1. PbMg2S2Se in Cmc21, no. 36: DFT-HSE06 (remark: without LO-TO splitting) top zone-centre optical mode 358 cm^-1
2. Hf3ZrTi2Au3Cu3 in Cmm2, no. 35, +2.4% uniaxial strain along [001]: DFT-PBEsol (remark: without LO-TO splitting) top zone-centre optical mode 251 cm^-1
3. RbOsF6 in R-3m, on the lattice of CsOsF6: DFT-r2SCAN (remark: without LO-TO splitting) top zone-centre optical mode 670 cm^-1
4. TiAuCuZn in F-43m: DFT-HSE06 (remark: without LO-TO splitting) top zone-centre optical mode 227 cm^-1
5. intermetallic Ta2Ti2Ir3Rh in Fmmm, no. 69, on the lattice of Ta2Mn2Ir3Rh: DFT-PBEsol (remark: doubtful: it relaxed to a cell whose proportions differ from the given one's by over 8%; without LO-TO splitting) top zone-centre optical mode 315 cm^-1
6. intermetallic MgPd2Zn in Cmmm, no. 65: DFT-PBEsol (remark: without LO-TO splitting) top zone-centre optical mode 297 cm^-1
7. K2S2O5 in P21/m: SOGGA (remark: without LO-TO splitting) top zone-centre optical mode 1130 cm^-1
8. In5P2As2Sb in R3m: DFT-r2SCAN (remark: without LO-TO splitting) top zone-centre optical mode 320 cm^-1
9. SrCuO6I in P312, +0.75% uniaxial strain along [1-100]: DFT-PBEsol (remark: without LO-TO splitting) top zone-centre optical mode 679 cm^-1
10. TiSnPtS6 (titanium tin platinum sulfide) in R3, no. 146, -1.2% biaxial strain in the (0001) plane: SevenNet-0+D3(BJ) (machine-learned potential) (remark: doubtful: it relaxed to a cell whose proportions differ from the given one's by over 8%; without LO-TO splitting) top zone-centre optical mode 336 cm^-1
11. magnesium niobate in C2/m, no. 12: DFT-PBEsol (remark: without LO-TO splitting) top zone-centre optical mode 854 cm^-1 [experiment: MgNb2O6 (Pbcn): highest zone-centre phonon = 906.8 cm⁻¹ (powder, doped, Raman)]
12. AgZn2InO4 (silver zinc indium oxide) in I-42m, no. 121: DFT-PBEsol (remark: without LO-TO splitting) top zone-centre optical mode 553 cm^-1
13. intermetallic CaMg2Hg2 in I4/mmm, no. 139: DFT-PBEsol (remark: without LO-TO splitting) top zone-centre optical mode 268 cm^-1
14. Hg2Cd2Se3Te in Pm, no. 6: DFT-r2SCAN (remark: without LO-TO splitting) top zone-centre optical mode 184 cm^-1
15. TiAgCu4 in F-43m, +3% shear strain between [001] and [110]: DFT-PBEsol (remark: without LO-TO splitting) top zone-centre optical mode 369 cm^-1
16. CsKPdO2 (cesium potassium palladium oxide) in C2/m, no. 12: MACE-MPA-0 (machine-learned potential) (remark: without LO-TO splitting) top zone-centre optical mode 429 cm^-1
17. SiSSe in Ima2, no. 46: r2SCAN+D3(BJ) (remark: without LO-TO splitting) top zone-centre optical mode 589 cm^-1
18. TlCdRhI6 in P312: PET-MAD-S 1.6 (machine-learned potential) (remark: without LO-TO splitting) top zone-centre optical mode 192 cm^-1
19. AgIn3Sb2Te2 in P-4m2, no. 115: PET-OMAD-S+D3(BJ) (machine-learned potential) (remark: without LO-TO splitting) top zone-centre optical mode 188 cm^-1
20. ZnBiP (zinc bismuth phosphide) in I212121, no. 24: DFT-HSE06 (remark: without LO-TO splitting) top zone-centre optical mode 337 cm^-1
21. Cu2CdSnTe4 in I-42m, +0.8% uniaxial strain along [001]: MACE-MPA-0 (machine-learned potential) (remark: without LO-TO splitting) top zone-centre optical mode 172 cm^-1 [experiment: unstrained Cu2CdSnTe4 (I-42m): highest zone-centre phonon = 196 cm⁻¹ (powder, Raman)]
22. V6RhSi (vanadium rhodium silicide) in Pm-3, no. 200: DFT-r2SCAN (remark: without LO-TO splitting) top zone-centre optical mode 336 cm^-1
23. Cd3Hg2Zn3S8 in P3m1: DFT-HSE06 (remark: without LO-TO splitting) top zone-centre optical mode 333 cm^-1
24. In2Ga3P4Sb in R3m, no. 160, +1.6% biaxial strain in the (0001) plane: DFT-PBEsol (remark: without LO-TO splitting) top zone-centre optical mode 354 cm^-1